Within PBE+rVV10L, Sb substituting for Si (site 2 of 2) in 4H-SiC (P63mc) (1 in 16) (remark: doubtful: it includes the strain energy of another functional's geometry) is found to have an energy of substitution of 4.78 eV.
Within r2SCAN, a neutral O interstitial in KBa4Sb3O (I4/mcm) (36-atom cell) is found to have a max. displacement of host atoms of 0.271 Å.
Within PBE+D3(BJ), the Cl_Se defect (next to 3 Nb) in NbWSe₄ (P6̄m2) (on 1 of 16 sublattice sites) is found to have an energy of substitution of -1.05 eV.
the Si₂CGe(112̄0) surface (R3m) (slab thickness = 8.4 Å) was studied in PBE (remark: doubtful), where its electronic DOS in a window of about ±0.2 eV centered on the Fermi energy equals 0.293 states/eV per atom.
Within AM05, the AgCuIn₄(100) surface (I422) (slab thickness = 6.8 Å) (remark: doubtful: it includes the strain energy of another functional's geometry) is found to have a surface energy per unit area of 0.68 J/m².
ordered Ga₀.₅Al₀.₅Te (P3m1) was studied in PBE+D3(BJ), where its direction-averaged hole mass m_h (harmonic mean) equals 0.254 m₀.
Within PBE, the InGa₃AlAs₅(010) surface (Cm) (slab thickness = 4.1 Å) is found to have a mean nearest-neighbour distance of 2.457 Å, a slab thickness between the outermost nuclei of 2.840 Å and a minimum atomic pair distance r_min of 2.427 Å.
Within PBE+D3, the neutral C_Si defect (site 3 of 5) in SnSi₅C₆ (P3m1) (48-atom supercell, elemental reference states) (remark: doubtful: it includes the strain energy of another functional's geometry) is found to have a formation energy of 4.44 eV.
Within PET-OMAD-S+D3(BJ) (machine-learned potential), an isolated sheet of Ga₄Te₂SeS (Pm) (1L) is found to have a ΔE_f of -0.32 eV per atom.
A neutral Pd-on-Pt antisite in L10 PtPd (P4/mmm) (under -0.5% of biaxial strain in the (001) plane, 32-atom cell, Pd-rich) was studied in PBEsol, where its formation energy equals -0.02 eV.
ordered Hf₀.₅Ti₀.₅O₂ (P2₁) was studied in PBE, where its volume per atom equals 10.8 Å^3/atom.
Within LDA, a sheet of BiSbTe3 (P2/m) (1 layer) is found to have a conduction band minimum below the vacuum level of 4.58 eV.
Within PBE, the tetragonal silicon(IV) sulfide(110) surface (slab thickness = 10.0 Å) is found to have a conduction band minimum below the vacuum level of 4.30 eV.
ellisite (Tl3AsS3) (R3m) was studied in PBE, where its volume per atom equals 29.1 Å^3/atom. Experimentally, Tl3AsS3 (R3m) has a volume of 26.41 Å³/atom (diffraction).
Within MACE-MPA-0 (machine-learned potential), Mg₈S₃O₅ (C2) is found to have a maximum phonon frequency at Γ (simulation cell) of 460.1 cm-1 and a formation energy referenced to the P42/mnm phases of MgO and MgS of 160.0 meV per atom.
IrCoSi₂ (P2₁) was studied in PW91 (remark: doubtful: it includes the strain energy of another functional's geometry), where its ΔE_f equals -0.53 eV per atom.